Within HISS, hexagonal PtSn (-1.5% equibiaxial strain in (0001)) is found to have a calculated band gap E_g of 0.00 eV. In experiments on unstrained PtSn (B8_1, P63/mmc), the band gap is 0 eV (a metal, no gap).
Sr₂CrNbO₆ (C2/m) (at 2 GPa) was studied in hybrid DFT (HSE06) (remark: not the ground state), where its calculated band gap E_g equals 3.25 eV. As measured, Sr2CrNbO6 (Fm-3m) at ambient pressure has a band gap of 2.36 eV (diffuse reflectance).